When Al2ScYN4 [C2/m, No. 12] is calculated with r²SCAN, the calculated minimum direct band gap is 2.125 eV. When Si4S7O [P1, No. 1] is calculated with HSEsol, the calculated minimum direct band gap is 3.990 eV. We ran HSE on Bi2CsF7 [Cmmm, No. 65] (at a pressure of 7.5 GPa) and found that its calculated minimum direct band gap is 5.024 eV. When GaYN2 [P-4m2, No. 115] is calculated with CAM-B3LYP, the calculated minimum direct band gap is 5.872 eV. When Zn4BeSSe4 [R3m, No. 160] is calculated with B3PW91, the calculated minimum direct band gap is 3.094 eV. In experiments on unstrained InSe (rhombohedral, R3m), the smallest direct gap is 1.35 eV. We ran rev-vdW-DF2 on γ-indium monoselenide (-3% biaxial strain parallel to (0001), zero out-of-plane strain) and found that its calculated minimum direct band gap is 0.572 eV. We ran optB88-vdW on B3As2Sb [Imm2, No. 44] (uniaxial [010] strain of +3%, laterally clamped) and found that its calculated minimum direct band gap is 1.376 eV. We ran r2SCAN0+SOC on K2SrSiS3Se [P1, No. 1] and found that its calculated minimum direct band gap is 5.238 eV. When ZrO2 (tetragonal, P42/nmc) is measured, the smallest direct gap is 5.87 eV (film, nanostructure, 5 nm layers in Al2O3 nanolaminate, Al2O3 absorption subtracted, optical transmission and reflection). When ZrO2 [P42/nmc] (-1% biaxial strain in the (100) plane) is calculated with evGW0@PBEsol, the calculated minimum direct band gap is 6.022 eV. We ran DSH on Zn2Mg3O5 [C2/m, No. 12] ((010) biaxial strain, ε = +1.5%) and found that its calculated minimum direct band gap is 6.136 eV. When ZrS2Br2 [C2/m, No. 12] ((001) biaxial strain, ε = +1%) is calculated with PBE0-1/3, the calculated minimum direct band gap is 3.717 eV. When GaInSTe2 [Cc, No. 9] ((001) biaxial strain, ε = -1%) is calculated with GGA-PBEsol, the calculated minimum direct band gap is 1.123 eV. We ran DSH on Na2Cs2SeTe [P4mm, No. 99] and found that its calculated minimum direct band gap is 3.720 eV. We ran v2-sregTM on LuYO3 [Pnma, No. 62] ((001) biaxial strain, ε = +3%) and found that its calculated minimum direct band gap is 4.228 eV. When diphosphorus triselenide [P-3m1, No. 164] is calculated with HSE06+D3(BJ), the calculated minimum direct band gap is 0.635 eV. We ran revPBE0 on LiRbSe [P4/nmm, No. 129] and found that its calculated minimum direct band gap is 4.205 eV. In experiments on unstrained Sr2Ta2O7 (Cmcm), the band gap is 4.6 eV. We ran optB88-vdW on strontium pyrotantalate [Cmcm, No. 63] (applied [100]–[001] shear of +3.38%) and found that its calculated minimum direct band gap is 2.931 eV. When ScYN2 [Cmmm, No. 65] is calculated with HSEsol+SOC, the calculated minimum direct band gap is 1.061 eV. When Ba2PbO4 [Pbam] is calculated with WC, the calculated minimum direct band gap is 1.746 eV. As measured, HfS3 (monoclinic ZrSe3-type, P21/m) has a smallest direct gap of 2.3 eV (nanostructure, UV-vis-NIR absorption). We ran SOGGA11-X on hafnium trisulfide [P21/m, No. 11] (under uniaxial strain of +1.5% in the [010] direction) and found that its calculated minimum direct band gap is 3.829 eV. When Zn5HgMg2Te8 [P3m1, No. 156] is calculated with HSE, the calculated minimum direct band gap is 1.491 eV. When Li3PTeSe3 [Cm, No. 8] ((100) biaxial strain, ε = -0.75%) is calculated with M08-SO, the calculated minimum direct band gap is 4.600 eV. Experimentally, unstrained Rb2SnCl6 (Fm-3m) has an optical gap of 4.42 eV (powder, diffuse reflectance). When vacancy-ordered double perovskite Rb2SnCl6 [Fm-3m] (-1% uniaxial strain along [001]) is calculated with RS-DDH, the calculated minimum direct band gap is 5.455 eV. We ran GGA-PBEsol on K2GaScO4 [P2/m] and found that its calculated minimum direct band gap is 3.213 eV.